Measurements on C3S8 (P-1) at ambient pressure find a volume of 20.98 Å³/atom (diffraction). Within HSE06+D3(BJ), C3S8 in #2 (at a pressure of 1.5 GPa) is found to have a volume of 18 Å³/atom.
Within TASK, Bi2PbO5 in #36 is found to have a hole mass (harmonic mean over directions) of 2.225 m_e.
RuAuF6 in R-3 was studied in MACE-MPA-0 (machine-learned potential) (remark: without LO-TO splitting), where its top optical phonon equals 518 cm-1.
NiCr2TiSe6 in #146 was studied in PBEsol, where its volume equals 18 Å³/atom.
AgTlCoCl4 in #82 (parallel spin configuration) was studied in HSE06, where its largest spin moment on one atom equals 2.617 μB.
Within HSE06+D3, CdZnO2 in Pmmm (at 8 GPa) is found to have a calculated band gap of 1.4 eV.
Na2GeMoN4 in #82 was studied in mBJ+SOC, where its mean electron mass equals 0.76 m_e.
Within HSE06, InAl5P2Sb4 in Cm is found to have a calculated band gap of 1.0 eV.
Cu2Ga3Sn in Cmmm was studied in r2SCAN, where its calculated band gap equals 0.0 eV.
C28H10F8Te4 in #14 was studied in r2SCAN+D3(BJ)+SOC (remark: doubtful), where its hole mass (harmonic mean over directions) equals 2.264 m_e.
Within PBEsol, μ-Nb7Ni6 (uniaxial strain ∥ [1-100]: -2%) is found to have a volume of 14 Å³/atom.
LiCuHgSiS4 in #82 was studied in HSE12s, where its calculated band gap equals 2.4 eV.